Relaxed structures from a DFT study of Ag on Mo's site in MoS2 (R3m)

They can include metastable forms and reference structures, such as a clean host or a free molecule. Learned potentials proposed many of the starting structures, and made any amorphous part.

A periodic cell (AgMo15S32, charge +3), relaxed in HSE06 with forces of up to 0.16 eV/Å left:
48
Lattice="6.3508 -3.6667 -6.1949 0 7.3333 -6.1949 6.3508 3.6667 6.1949" pbc="T T T"
S 6.373 -1.646 -7.796
S 7.967 0.986 -7.753
S 1.74 6.346 -7.79
S 4.762 0.954 -7.741
S 3.2 3.654 -7.738
S 6.355 3.673 -7.741
S 9.514 3.657 -7.713
S 7.905 6.403 -7.73
S 10.991 6.359 -7.726
Mo 4.772 -0.842 -6.204
Mo 7.963 -0.823 -6.223
Mo 3.178 1.838 -6.194
Mo 6.359 1.855 -6.197
Mo 1.653 4.553 -6.196
Mo 4.781 4.589 -6.196
Mo 7.916 4.574 -6.18
Mo 3.28 7.302 -6.222
Mo 9.479 7.275 -6.177
Mo 11.044 4.588 -6.143
S 6.368 -1.717 -4.677
S 4.768 0.946 -4.655
S 7.957 0.952 -4.651
S 3.204 3.66 -4.65
S 1.691 6.385 -4.672
S 9.485 3.624 -4.633
S 6.343 3.666 -4.642
S 10.936 6.308 -4.559
S 4.799 6.412 -4.637
S 7.89 6.404 -4.632
S 4.829 -0.929 -1.572
S 6.376 1.845 -1.544
S 9.548 1.818 -1.519
S 3.204 1.851 -1.547
S 4.791 4.593 -1.541
S 7.938 4.585 -1.531
S 6.34 7.365 -1.502
Ag 0.291 0.142 -0.083
Mo 6.35 0.012 0.002
Mo 7.955 2.747 0.004
Mo 4.792 2.759 -0.007
Mo 3.198 5.495 0.005
Mo 6.358 5.513 0.01
S 3.187 1.84 1.504
S 6.365 1.846 1.545
S 9.553 1.827 1.531
S 4.787 4.579 1.548
S 7.945 4.584 1.542
S 6.361 7.351 1.545

A periodic cell (AgMo15S32, charge -4, net moment 1 μB), relaxed in HSE06:
48
Lattice="6.3508 -3.6667 -6.1949 0 7.3333 -6.1949 6.3508 3.6667 6.1949" pbc="T T T"
S 6.315 -1.576 -7.795
S 4.773 0.99 -7.77
S 7.945 0.969 -7.75
S 3.239 3.638 -7.768
S 6.369 3.683 -7.768
S 9.507 3.656 -7.758
S 1.749 6.261 -7.773
S 11.035 6.355 -7.759
S 4.798 6.407 -7.74
Mo 4.727 -0.776 -6.203
Mo 7.906 -0.814 -6.194
Mo 3.22 1.855 -6.214
Mo 6.36 1.877 -6.214
Mo 9.514 1.852 -6.21
Mo 1.688 4.47 -6.201
Mo 11.067 4.53 -6.214
Mo 4.804 4.569 -6.211
Mo 7.933 4.582 -6.214
Mo 3.235 7.261 -6.189
Mo 6.361 7.322 -6.205
Mo 9.474 7.319 -6.211
S 4.77 1.002 -4.651
S 7.946 0.989 -4.659
S 3.249 3.626 -4.651
S 6.373 3.684 -4.664
S 9.507 3.658 -4.665
S 4.816 6.394 -4.66
S 7.931 6.408 -4.666
S 11.034 6.35 -4.663
S 6.312 -1.53 -4.573
S 1.802 6.224 -4.571
S 7.927 -0.919 -1.556
S 3.12 1.805 -1.504
S 6.341 1.83 -1.536
S 9.546 1.832 -1.525
S 4.758 4.57 -1.539
S 7.947 4.584 -1.541
S 6.359 7.34 -1.524
Mo 4.743 2.733 -0.005
Mo 7.939 2.745 -0.011
Mo 6.349 5.491 -0.01
Ag 0.253 0.191 0.067
S 3.128 1.812 1.504
S 6.346 1.831 1.521
S 9.547 1.827 1.497
S 4.758 4.574 1.522
S 7.951 4.585 1.518
S 6.352 7.345 1.491

A periodic cell (AgMo15S32, charge -3, net moment 2 μB), relaxed in HSE06:
48
Lattice="6.3508 -3.6667 -6.1949 0 7.3333 -6.1949 6.3508 3.6667 6.1949" pbc="T T T"
S 6.35 -1.544 -7.83
S 3.201 3.647 -7.752
S 9.506 3.649 -7.752
S 6.354 3.683 -7.76
S 1.696 6.314 -7.753
S 11.015 6.322 -7.752
S 4.759 0.982 -7.747
S 7.946 0.98 -7.746
S 4.788 6.403 -7.738
S 7.919 6.403 -7.739
Ag 6.379 -3.446 -6.165
Mo 4.781 -0.81 -6.198
Mo 7.925 -0.811 -6.197
Mo 3.188 1.848 -6.206
Mo 9.52 1.849 -6.206
Mo 6.354 1.88 -6.208
Mo 4.784 4.572 -6.205
Mo 7.925 4.573 -6.205
Mo 3.218 7.264 -6.193
Mo 6.355 7.322 -6.199
Mo 9.49 7.265 -6.194
S 4.76 0.991 -4.661
S 7.948 0.991 -4.661
S 3.211 3.638 -4.652
S 9.499 3.641 -4.653
S 6.354 3.682 -4.657
S 4.796 6.393 -4.657
S 7.913 6.393 -4.656
S 1.731 6.284 -4.602
S 10.99 6.298 -4.613
S 6.352 -1.518 -4.548
S 3.132 1.807 -1.507
S 6.352 1.823 -1.534
S 9.572 1.807 -1.508
S 4.761 4.56 -1.538
S 7.944 4.56 -1.538
S 6.353 7.311 -1.525
Mo 4.754 2.728 -0.002
Mo 7.952 2.729 -0.002
Mo 6.353 5.471 -0.004
Mo 4.727 8.161 -0.001
Mo 7.984 8.156 0
S 3.133 1.81 1.504
S 6.353 1.824 1.53
S 9.573 1.81 1.503
S 4.757 4.561 1.53
S 7.948 4.561 1.53
S 6.353 7.312 1.511

A periodic cell (AgMo15S32, charge -1), relaxed in HSE06:
48
Lattice="6.3508 -3.6667 -6.1949 0 7.3333 -6.1949 6.3508 3.6667 6.1949" pbc="T T T"
S 6.351 3.679 -7.754
S 6.351 -1.588 -7.732
S 4.756 0.962 -7.71
S 7.948 0.963 -7.711
S 1.68 6.327 -7.745
S 11.026 6.329 -7.744
S 4.781 6.408 -7.727
S 7.922 6.408 -7.727
Mo 6.352 1.888 -6.187
Mo 4.777 4.573 -6.205
Mo 7.928 4.573 -6.204
Mo 3.184 7.23 -6.185
Mo 9.52 7.228 -6.185
Mo 6.352 7.329 -6.182
Mo 4.807 -0.818 -6.139
Mo 7.898 -0.818 -6.142
Ag 6.352 -3.371 -5.84
S 3.177 3.65 -4.667
S 9.527 3.65 -4.667
S 4.738 1.025 -4.642
S 7.967 1.024 -4.643
S 6.352 3.694 -4.648
S 1.691 6.295 -4.625
S 11.011 6.294 -4.622
S 4.791 6.387 -4.649
S 7.913 6.387 -4.648
S 6.352 -1.381 -4.426
S 3.157 7.303 -1.56
S 6.351 7.269 -1.565
S 9.546 7.302 -1.56
S 3.103 1.8 -1.477
S 6.352 1.819 -1.522
S 9.6 1.8 -1.476
S 4.757 4.53 -1.54
S 7.947 4.529 -1.539
Mo 4.749 2.714 0.016
Mo 7.956 2.713 0.016
Mo 6.352 5.447 -0.013
Mo 3.188 5.507 -0.005
Mo 9.517 5.507 -0.005
Mo 4.762 8.162 -0.033
Mo 7.943 8.163 -0.033
S 3.137 1.798 1.537
S 9.567 1.797 1.538
S 4.766 4.55 1.538
S 7.938 4.55 1.538
S 6.352 7.282 1.502
S 6.352 1.82 1.554

A periodic cell (AgMo15S32, charge -1, net moment 2 μB), relaxed in HSE06 with forces of up to 0.20 eV/Å left:
48
Lattice="6.3508 -3.6667 -6.1949 0 7.3333 -6.1949 6.3508 3.6667 6.1949" pbc="T T T"
S 6.373 -1.551 -7.817
S 1.768 6.318 -7.801
S 10.9 6.27 -7.803
S 4.755 0.98 -7.732
S 7.953 0.988 -7.742
S 3.2 3.648 -7.726
S 9.482 3.629 -7.738
S 6.345 3.676 -7.749
S 4.8 6.411 -7.732
S 7.89 6.4 -7.732
Mo 4.824 -0.838 -6.199
Mo 7.951 -0.816 -6.201
Mo 3.178 1.838 -6.189
Mo 9.524 1.836 -6.188
Mo 6.355 1.874 -6.195
Mo 11.03 4.525 -6.183
Mo 1.651 4.565 -6.18
Mo 4.787 4.578 -6.192
Mo 7.909 4.569 -6.192
Mo 9.488 7.249 -6.201
Mo 3.232 7.301 -6.193
S 4.759 0.97 -4.655
S 4.796 6.411 -4.651
S 7.902 6.401 -4.651
S 6.372 -1.621 -4.628
S 7.948 0.976 -4.645
S 3.209 3.645 -4.649
S 9.477 3.627 -4.637
S 6.345 3.675 -4.64
S 1.751 6.323 -4.598
S 10.923 6.283 -4.594
S 3.171 1.834 -1.517
S 6.366 1.839 -1.531
S 9.576 1.813 -1.516
S 4.776 4.583 -1.525
S 7.94 4.574 -1.527
S 6.356 7.35 -1.504
Mo 6.357 0.004 0.002
Mo 4.775 2.75 0.007
Mo 7.964 2.738 0.005
Mo 6.36 5.495 0.013
S 3.156 1.83 1.515
S 6.369 1.837 1.543
S 9.59 1.802 1.507
S 4.774 4.579 1.548
S 7.944 4.568 1.548
S 6.355 7.36 1.524
Ag 6.302 3.694 5.977

A periodic cell (AgMo15S32, charge +1, net moment 2 μB), relaxed in HSE06 with forces of up to 0.22 eV/Å left:
48
Lattice="6.3508 -3.6667 -6.1949 0 7.3333 -6.1949 6.3508 3.6667 6.1949" pbc="T T T"
S 6.338 -1.671 -7.766
S 1.812 6.298 -7.819
S 4.826 6.401 -7.753
S 10.984 6.366 -7.76
S 4.753 0.955 -7.735
S 7.947 0.962 -7.73
S 3.22 3.635 -7.739
S 6.362 3.669 -7.749
S 9.5 3.657 -7.736
Mo 4.746 -0.857 -6.192
Mo 7.892 -0.859 -6.195
Mo 6.35 1.862 -6.196
Mo 1.671 4.563 -6.201
Mo 4.798 4.576 -6.2
Mo 7.922 4.586 -6.197
Mo 11.046 4.595 -6.198
Mo 3.256 7.284 -6.208
S 4.753 0.958 -4.652
S 7.948 0.962 -4.658
S 3.22 3.639 -4.656
S 9.499 3.658 -4.654
S 6.342 -1.679 -4.632
S 6.36 3.673 -4.648
S 1.8 6.305 -4.599
S 4.819 6.401 -4.646
S 7.899 6.414 -4.643
S 10.972 6.361 -4.618
S 7.906 -0.916 -1.552
S 3.145 1.825 -1.525
S 6.337 1.85 -1.542
S 9.519 1.853 -1.526
S 4.764 4.589 -1.541
S 7.922 4.592 -1.539
S 6.351 7.362 -1.522
Mo 6.349 0.014 -0.003
Mo 9.453 0.006 0.004
Mo 4.747 2.756 -0.003
Mo 7.92 2.763 0.001
Mo 3.183 5.509 0
Mo 6.343 5.512 0
Mo 9.52 5.499 0
Ag 6.476 10.799 -0.032
S 3.146 1.818 1.513
S 6.332 1.847 1.539
S 9.519 1.853 1.53
S 4.765 4.587 1.542
S 7.92 4.594 1.543
S 6.354 7.368 1.515

A periodic cell (AgMo15S32, charge +1, net moment 4 μB), relaxed in HSE06 with forces of up to 0.20 eV/Å left:
48
Lattice="6.3508 -3.6667 -6.1949 0 7.3333 -6.1949 6.3508 3.6667 6.1949" pbc="T T T"
S 6.327 -1.651 -7.78
S 4.752 0.964 -7.76
S 7.945 0.962 -7.751
S 3.213 3.633 -7.764
S 6.36 3.668 -7.755
S 1.739 6.309 -7.788
S 4.808 6.393 -7.761
S 11.02 6.368 -7.779
Mo 7.908 -0.839 -6.212
Mo 6.351 1.854 -6.209
Mo 1.65 4.506 -6.213
Mo 4.785 4.572 -6.211
Mo 7.935 4.581 -6.212
Mo 3.238 7.261 -6.216
S 4.754 0.961 -4.657
S 7.946 0.96 -4.665
S 3.213 3.636 -4.656
S 6.362 3.67 -4.667
S 9.514 3.658 -4.666
S 4.806 6.392 -4.66
S 7.918 6.407 -4.664
S 11.024 6.37 -4.651
S 6.328 -1.658 -4.648
S 1.736 6.312 -4.644
S 7.916 -0.924 -1.565
S 6.334 1.836 -1.555
S 4.759 4.567 -1.551
S 3.163 7.321 -1.56
S 3.139 1.815 -1.538
S 9.511 1.844 -1.544
S 7.928 4.577 -1.549
S 6.349 7.32 -1.541
Ag 0.077 0.044 -0.026
Mo 6.348 0 -0.016
Mo 9.464 -0.007 -0.019
Mo 4.747 2.736 -0.015
Mo 7.919 2.748 -0.013
Mo 11.071 2.838 -0.017
Mo 3.18 5.502 -0.014
Mo 6.344 5.484 -0.013
Mo 9.526 5.499 -0.014
Mo 4.729 8.209 -0.018
S 3.138 1.81 1.503
S 6.333 1.833 1.527
S 9.515 1.841 1.512
S 4.76 4.566 1.526
S 7.928 4.577 1.525
S 6.35 7.325 1.508

A periodic cell (AgMo15S32, charge -2, net moment 1 μB), relaxed in HSE06 with forces of up to 0.19 eV/Å left:
48
Lattice="6.3508 -3.6667 -6.1949 0 7.3333 -6.1949 6.3508 3.6667 6.1949" pbc="T T T"
S 6.354 3.667 -7.757
S 10.994 6.327 -7.75
S 6.345 -1.617 -7.742
S 7.944 0.95 -7.722
S 4.758 0.952 -7.725
S 3.216 3.629 -7.747
S 9.495 3.635 -7.745
S 1.715 6.307 -7.74
S 4.794 6.401 -7.731
S 7.917 6.406 -7.728
Mo 4.775 -0.824 -6.155
Mo 7.907 -0.832 -6.155
Mo 3.181 1.833 -6.199
Mo 6.352 1.871 -6.194
Mo 1.658 4.529 -6.212
Mo 11.057 4.538 -6.214
Mo 4.795 4.563 -6.201
Mo 7.915 4.567 -6.202
Mo 3.233 7.257 -6.173
Mo 6.353 7.324 -6.186
Mo 9.475 7.273 -6.174
Ag 6.368 -3.47 -5.9
S 3.21 3.633 -4.659
S 9.503 3.64 -4.662
S 4.748 0.999 -4.641
S 7.956 0.996 -4.644
S 6.355 3.672 -4.647
S 1.769 6.268 -4.587
S 10.948 6.29 -4.586
S 4.813 6.382 -4.641
S 7.9 6.386 -4.644
S 6.347 -1.456 -4.471
S 3.117 1.809 -1.483
S 6.346 1.823 -1.524
S 9.57 1.816 -1.485
S 4.763 4.552 -1.537
S 7.936 4.556 -1.535
S 6.355 7.33 -1.533
Mo 4.754 2.73 0.013
Mo 7.94 2.733 0.013
Mo 3.176 5.498 -0.004
Mo 6.35 5.481 -0.006
S 3.141 1.814 1.535
S 6.347 1.823 1.549
S 9.548 1.819 1.535
S 4.768 4.568 1.54
S 7.932 4.571 1.539
S 6.355 7.339 1.499

A periodic cell (AgMo15S32, net moment 1 μB), relaxed in HSE06:
48
Lattice="6.3508 -3.6667 -6.1949 0 7.3333 -6.1949 6.3508 3.6667 6.1949" pbc="T T T"
S 6.35 -1.485 -7.888
S 6.351 3.679 -7.761
S 1.745 6.302 -7.794
S 10.955 6.301 -7.796
S 4.742 0.994 -7.746
S 7.96 0.994 -7.747
S 3.194 3.642 -7.737
S 9.508 3.642 -7.737
S 4.801 6.397 -7.745
S 7.901 6.397 -7.745
Mo 4.802 -0.833 -6.225
Mo 7.902 -0.833 -6.226
Mo 6.352 1.877 -6.209
Mo 1.635 4.532 -6.182
Mo 11.069 4.532 -6.182
Mo 4.786 4.57 -6.2
Mo 7.918 4.57 -6.2
Mo 3.207 7.248 -6.204
Mo 9.497 7.248 -6.206
S 4.755 0.964 -4.673
S 7.949 0.964 -4.674
S 9.494 3.635 -4.65
S 4.796 6.4 -4.659
S 7.908 6.4 -4.66
S 6.351 -1.614 -4.639
S 3.209 3.635 -4.649
S 6.352 3.673 -4.648
S 1.732 6.317 -4.619
S 10.969 6.315 -4.618
S 3.146 1.809 -1.528
S 6.351 1.829 -1.544
S 9.555 1.81 -1.528
S 4.77 4.563 -1.537
S 7.932 4.564 -1.536
S 6.351 7.32 -1.514
Mo 6.352 -0.003 -0.011
Mo 4.754 2.729 -0.007
Mo 7.949 2.729 -0.006
Mo 3.186 5.5 -0.003
Mo 6.352 5.477 0.006
Mo 9.518 5.5 -0.003
S 3.125 1.805 1.493
S 6.352 1.826 1.531
S 9.578 1.804 1.493
S 4.765 4.554 1.541
S 7.938 4.555 1.541
S 6.351 7.328 1.528
Ag 6.348 3.817 5.868

A periodic cell (AgMo15S32, net moment 5 μB), relaxed in HSE06:
48
Lattice="6.3508 -3.6667 -6.1949 0 7.3333 -6.1949 6.3508 3.6667 6.1949" pbc="T T T"
S 6.351 -1.695 -7.778
S 4.759 0.948 -7.758
S 7.943 0.949 -7.758
S 3.204 3.648 -7.76
S 9.498 3.648 -7.76
S 6.351 3.662 -7.756
S 1.709 6.35 -7.781
S 4.798 6.4 -7.764
S 7.905 6.4 -7.764
S 10.993 6.35 -7.781
Mo 4.745 -0.845 -6.211
Mo 7.959 -0.845 -6.212
Mo 6.352 1.844 -6.212
Mo 1.648 4.534 -6.212
Mo 11.055 4.534 -6.212
Mo 4.78 4.574 -6.213
Mo 7.923 4.574 -6.213
Mo 3.256 7.309 -6.212
Mo 9.448 7.309 -6.212
S 4.76 0.949 -4.662
S 7.943 0.949 -4.663
S 3.206 3.648 -4.662
S 9.497 3.647 -4.662
S 6.352 3.662 -4.669
S 4.799 6.398 -4.659
S 7.904 6.398 -4.659
S 6.352 -1.695 -4.646
S 1.712 6.349 -4.642
S 10.99 6.348 -4.641
S 6.351 1.834 -1.552
S 4.767 4.582 -1.551
S 7.935 4.582 -1.55
S 3.173 1.835 -1.538
S 9.529 1.835 -1.538
S 6.351 7.341 -1.536
Mo 6.352 -0.007 -0.017
Mo 4.769 2.75 -0.016
Mo 7.934 2.75 -0.015
Mo 3.173 5.502 -0.017
Mo 6.352 5.497 -0.015
Mo 9.53 5.502 -0.016
S 3.173 1.834 1.505
S 6.351 1.833 1.522
S 9.53 1.833 1.505
S 4.766 4.582 1.521
S 7.936 4.582 1.521
S 6.351 7.342 1.503
Ag 6.351 3.669 6.182

A periodic cell (AgMo15S32, charge +2, net moment 3 μB), relaxed in HSE06 with forces of up to 0.16 eV/Å left:
48
Lattice="6.3508 -3.6667 -6.1949 0 7.3333 -6.1949 6.3508 3.6667 6.1949" pbc="T T T"
S 6.367 -1.709 -7.76
S 9.484 3.63 -7.753
S 6.342 3.657 -7.755
S 10.911 6.309 -7.809
S 1.721 6.367 -7.782
S 7.878 6.394 -7.769
S 4.759 0.946 -7.748
S 3.198 3.65 -7.748
Mo 4.788 -0.856 -6.208
Mo 6.354 1.841 -6.208
Mo 1.657 4.588 -6.211
Mo 4.779 4.578 -6.211
Mo 7.91 4.571 -6.212
Mo 11.032 4.553 -6.215
Mo 9.436 7.278 -6.216
Ag 12.621 7.258 -6.231
S 6.37 -1.72 -4.665
S 4.76 0.946 -4.664
S 7.951 0.94 -4.661
S 9.486 3.634 -4.667
S 3.2 3.655 -4.668
S 6.343 3.66 -4.665
S 1.715 6.375 -4.651
S 4.799 6.412 -4.659
S 7.881 6.394 -4.655
S 10.913 6.311 -4.623
S 4.801 -0.923 -1.571
S 6.37 1.847 -1.558
S 3.206 1.857 -1.551
S 1.6 4.609 -1.562
S 4.785 4.593 -1.553
S 7.938 4.584 -1.553
S 9.548 1.823 -1.541
S 6.35 7.36 -1.538
Mo 3.26 0.009 -0.021
Mo 6.358 0.008 -0.017
Mo 1.639 2.809 -0.017
Mo 4.792 2.762 -0.015
Mo 7.951 2.753 -0.014
Mo 3.183 5.493 -0.014
Mo 6.363 5.511 -0.015
Mo 9.522 5.498 -0.011
S 6.37 1.844 1.528
S 9.547 1.817 1.51
S 3.205 1.852 1.515
S 4.787 4.593 1.527
S 7.936 4.584 1.53
S 6.348 7.364 1.506

The host's own cell (MoS2), relaxed in DD-RSH-CAM with the lattice held:
3
Lattice="-3.1754 0 0 1.5877 -2.75 0 -1.5877 0.9167 6.1949" pbc="T T T"
Mo 0 0 0
S -1.588 -0.917 1.535
S -3.175 0 4.661

A periodic cell (AgMo15S32, charge +2, net moment 1 μB), relaxed in DD-RSH-CAM with forces of up to 0.11 eV/Å left:
48
Lattice="6.3508 -3.6667 -6.1949 0 7.3333 -6.1949 6.3508 3.6667 6.1949" pbc="T T T"
S 6.351 -1.636 -7.785
S 3.212 3.633 -7.761
S 9.49 3.634 -7.76
S 6.351 3.665 -7.764
S 1.789 6.314 -7.841
S 10.919 6.319 -7.831
S 4.75 0.956 -7.735
S 7.952 0.959 -7.737
Mo 4.789 -0.856 -6.185
Mo 7.915 -0.855 -6.191
Mo 6.351 1.865 -6.205
Mo 1.646 4.569 -6.237
Mo 4.785 4.58 -6.219
Mo 7.917 4.58 -6.217
Mo 11.057 4.57 -6.236
Mo 3.242 7.291 -6.226
Mo 9.462 7.291 -6.218
S 4.745 0.973 -4.666
S 7.958 0.971 -4.667
S 3.196 3.655 -4.681
S 6.351 3.677 -4.664
S 9.507 3.654 -4.68
S 1.728 6.348 -4.665
S 10.967 6.343 -4.654
S 4.804 6.402 -4.664
S 7.895 6.401 -4.662
S 6.353 -1.626 -4.604
S 4.819 -0.927 -1.576
S 7.886 -0.926 -1.573
S 6.353 1.847 -1.557
S 4.771 4.573 -1.558
S 7.932 4.572 -1.556
S 6.351 7.329 -1.562
S 3.157 1.836 -1.537
S 9.547 1.834 -1.532
Ag 6.361 10.861 -0.195
Mo 6.351 0.015 -0.018
Mo 4.763 2.749 -0.012
Mo 7.941 2.749 -0.009
Mo 3.193 5.5 -0.014
Mo 6.352 5.497 -0.022
Mo 9.51 5.5 -0.013
S 3.16 1.82 1.51
S 6.351 1.841 1.532
S 9.543 1.82 1.516
S 4.778 4.579 1.531
S 7.924 4.58 1.532
S 6.351 7.356 1.488

A periodic cell (AgMo15S32, charge +1), relaxed in DD-RSH-CAM:
48
Lattice="6.3508 -3.6667 -6.1949 0 7.3333 -6.1949 6.3508 3.6667 6.1949" pbc="T T T"
S 6.35 -1.559 -7.85
S 6.351 3.667 -7.756
S 1.815 6.291 -7.829
S 10.888 6.293 -7.829
S 4.745 0.972 -7.74
S 7.956 0.972 -7.741
S 3.202 3.634 -7.729
S 9.5 3.634 -7.729
S 4.818 6.401 -7.747
S 7.884 6.401 -7.747
Mo 4.789 -0.859 -6.21
Mo 7.914 -0.859 -6.21
Mo 6.351 1.863 -6.204
Mo 1.65 4.584 -6.188
Mo 4.791 4.571 -6.199
Mo 7.912 4.571 -6.2
Mo 11.053 4.585 -6.189
Mo 3.23 7.279 -6.209
Mo 9.473 7.279 -6.211
S 6.352 -1.673 -4.654
S 4.754 0.952 -4.668
S 7.949 0.952 -4.669
S 3.208 3.635 -4.663
S 9.495 3.635 -4.664
S 4.803 6.404 -4.656
S 7.901 6.404 -4.656
S 6.352 3.666 -4.648
S 1.773 6.317 -4.606
S 10.931 6.316 -4.607
S 3.164 1.828 -1.533
S 6.351 1.841 -1.545
S 9.536 1.829 -1.533
S 4.776 4.579 -1.54
S 7.925 4.579 -1.539
S 6.351 7.352 -1.518
Mo 6.351 0.011 -0.007
Mo 4.762 2.746 -0.003
Mo 7.941 2.747 -0.002
Mo 3.188 5.492 -0.002
Mo 6.351 5.504 0.003
Mo 9.515 5.492 -0.001
S 3.146 1.815 1.508
S 6.351 1.837 1.539
S 9.556 1.815 1.507
S 4.774 4.573 1.546
S 7.928 4.573 1.546
S 6.351 7.366 1.523
Ag 6.353 3.674 5.824

A periodic cell (AgMo15S32, net moment 3 μB), relaxed in DD-RSH-CAM:
48
Lattice="6.3508 -3.6667 -6.1949 0 7.3333 -6.1949 6.3508 3.6667 6.1949" pbc="T T T"
S 6.351 -1.625 -7.764
S 1.748 6.329 -7.759
S 10.957 6.331 -7.759
S 4.752 0.981 -7.723
S 7.951 0.981 -7.723
S 3.204 3.652 -7.723
S 6.351 3.678 -7.734
S 9.499 3.652 -7.723
S 4.805 6.406 -7.727
S 7.898 6.406 -7.727
Mo 4.788 -0.831 -6.192
Mo 7.915 -0.831 -6.193
Mo 3.173 1.844 -6.177
Mo 9.532 1.844 -6.178
Mo 6.352 1.872 -6.182
Mo 1.654 4.538 -6.169
Mo 11.051 4.539 -6.171
Mo 4.787 4.579 -6.18
Mo 7.918 4.58 -6.18
Mo 3.243 7.291 -6.18
Mo 9.462 7.292 -6.181
S 6.352 -1.65 -4.632
S 4.757 0.97 -4.639
S 7.948 0.97 -4.64
S 3.217 3.646 -4.624
S 9.489 3.646 -4.626
S 6.353 3.677 -4.63
S 1.774 6.319 -4.572
S 10.931 6.32 -4.572
S 4.81 6.405 -4.631
S 7.895 6.405 -4.631
S 3.151 1.826 -1.506
S 6.351 1.845 -1.521
S 9.55 1.827 -1.506
S 4.77 4.583 -1.518
S 7.933 4.584 -1.517
S 6.352 7.344 -1.495
Mo 6.352 0.009 0.014
Mo 4.757 2.75 0.015
Mo 7.947 2.751 0.015
Mo 6.352 5.497 0.024
Ag 6.356 10.791 0.056
S 3.146 1.828 1.525
S 9.557 1.828 1.526
S 6.352 7.342 1.543
S 6.352 1.844 1.551
S 4.766 4.578 1.557
S 7.937 4.578 1.558

A periodic cell (AgMo15S32, charge -1, net moment 4 μB), relaxed in DD-RSH-CAM:
48
Lattice="6.3508 -3.6667 -6.1949 0 7.3333 -6.1949 6.3508 3.6667 6.1949" pbc="T T T"
S 6.351 -1.651 -7.78
S 4.755 0.969 -7.731
S 7.947 0.969 -7.731
S 3.201 3.66 -7.724
S 6.351 3.673 -7.735
S 9.501 3.661 -7.724
S 1.722 6.361 -7.737
S 4.804 6.403 -7.735
S 7.9 6.403 -7.734
S 10.982 6.362 -7.736
Mo 4.775 -0.84 -6.199
Mo 7.93 -0.84 -6.2
Mo 3.178 1.845 -6.185
Mo 9.527 1.845 -6.185
Mo 6.352 1.86 -6.191
Mo 1.661 4.544 -6.163
Mo 11.044 4.545 -6.164
Mo 4.789 4.579 -6.184
Mo 7.915 4.579 -6.184
Mo 3.267 7.301 -6.174
Mo 6.352 7.335 -6.185
Mo 9.438 7.3 -6.174
S 6.352 -1.678 -4.636
S 4.761 0.959 -4.649
S 7.943 0.959 -4.649
S 3.222 3.643 -4.628
S 9.482 3.643 -4.628
S 6.352 3.667 -4.639
S 1.786 6.326 -4.553
S 10.919 6.326 -4.554
S 4.818 6.399 -4.626
S 7.886 6.399 -4.626
S 3.158 1.831 -1.506
S 6.351 1.84 -1.525
S 9.545 1.831 -1.506
S 4.771 4.589 -1.521
S 7.932 4.589 -1.521
S 6.351 7.36 -1.488
Mo 4.764 2.754 0.01
Mo 7.94 2.754 0.011
Mo 6.352 5.505 0.02
Ag 6.357 10.761 0.117
S 3.152 1.842 1.522
S 6.352 1.84 1.547
S 9.552 1.841 1.522
S 6.352 7.348 1.541
S 4.765 4.583 1.55
S 7.939 4.583 1.551

A periodic cell (AgMo15S32, charge -2, net moment 3 μB), relaxed in DD-RSH-CAM with forces of up to 0.11 eV/Å left:
48
Lattice="6.3508 -3.6667 -6.1949 0 7.3333 -6.1949 6.3508 3.6667 6.1949" pbc="T T T"
S 6.349 -1.593 -7.797
S 3.207 3.652 -7.754
S 1.708 6.317 -7.769
S 4.763 0.979 -7.748
S 7.949 0.984 -7.744
S 6.357 3.682 -7.749
S 9.511 3.654 -7.745
S 4.803 6.406 -7.744
S 7.924 6.407 -7.735
S 11.036 6.351 -7.739
Mo 4.76 -0.8 -6.192
Mo 7.945 -0.8 -6.194
Mo 3.19 1.853 -6.199
Mo 6.355 1.874 -6.201
Mo 9.524 1.851 -6.198
Mo 4.785 4.58 -6.2
Mo 7.931 4.579 -6.2
Mo 3.258 7.282 -6.192
Mo 6.359 7.33 -6.195
Mo 9.501 7.275 -6.193
S 6.358 3.683 -4.655
S 9.508 3.652 -4.651
S 7.921 6.4 -4.655
S 6.35 -1.582 -4.586
S 4.765 0.986 -4.645
S 7.949 0.99 -4.649
S 3.208 3.654 -4.645
S 1.713 6.318 -4.616
S 11.027 6.337 -4.642
S 4.807 6.398 -4.645
S 3.158 1.829 -1.507
S 6.361 1.833 -1.531
S 9.563 1.815 -1.508
S 4.766 4.572 -1.532
S 7.948 4.571 -1.531
S 6.351 7.315 -1.528
Ag 0.281 0.22 -0.01
Mo 4.768 2.742 0.003
Mo 7.953 2.739 0.003
Mo 6.354 5.481 0.001
Mo 4.735 8.186 -0.001
Mo 7.984 8.151 -0.005
S 3.158 1.829 1.511
S 6.361 1.832 1.537
S 9.564 1.813 1.512
S 4.764 4.573 1.536
S 7.95 4.573 1.535
S 6.353 7.321 1.517

A periodic cell (AgMo15S32, charge -3), relaxed in DD-RSH-CAM:
48
Lattice="6.3508 -3.6667 -6.1949 0 7.3333 -6.1949 6.3508 3.6667 6.1949" pbc="T T T"
S 6.315 -1.553 -7.785
S 4.77 1.002 -7.757
S 3.24 3.631 -7.752
S 6.372 3.688 -7.759
S 1.789 6.236 -7.79
S 11.007 6.335 -7.763
S 7.952 0.984 -7.742
S 9.516 3.655 -7.737
S 4.81 6.408 -7.73
S 7.93 6.419 -7.733
Mo 4.747 -0.777 -6.198
Mo 7.895 -0.813 -6.195
Mo 3.211 1.848 -6.2
Mo 9.525 1.847 -6.197
Mo 6.362 1.886 -6.202
Mo 1.691 4.487 -6.193
Mo 11.075 4.549 -6.197
Mo 4.807 4.569 -6.201
Mo 7.933 4.583 -6.202
Mo 3.223 7.25 -6.193
Mo 9.497 7.31 -6.199
S 7.95 0.99 -4.652
S 9.51 3.655 -4.657
S 4.817 6.403 -4.658
S 7.931 6.416 -4.662
S 6.315 -1.527 -4.582
S 4.772 1.005 -4.642
S 3.249 3.624 -4.641
S 6.374 3.689 -4.648
S 1.8 6.232 -4.587
S 11.002 6.335 -4.63
S 3.118 1.805 -1.504
S 6.344 1.836 -1.531
S 9.552 1.83 -1.517
S 4.766 4.569 -1.53
S 7.943 4.583 -1.531
S 6.36 7.341 -1.512
Mo 6.364 0.003 -0.002
Ag 0.231 0.162 0.02
Mo 4.742 2.73 0.001
Mo 7.942 2.745 -0.001
Mo 6.352 5.49 0.003
S 3.12 1.806 1.505
S 6.346 1.836 1.532
S 9.555 1.827 1.505
S 4.763 4.566 1.536
S 7.948 4.579 1.533
S 6.358 7.346 1.508
